DFT results

* alpha-NaSbS₂, at the r²SCAN equilibrium geometry: DD-r2SCANH with spin-orbit coupling theoretical Eg^dir 1.79 eV; vs lab value: NaSbS2 (alloy, Fm-3m): smallest direct gap = 2.0 eV (film, optical absorption)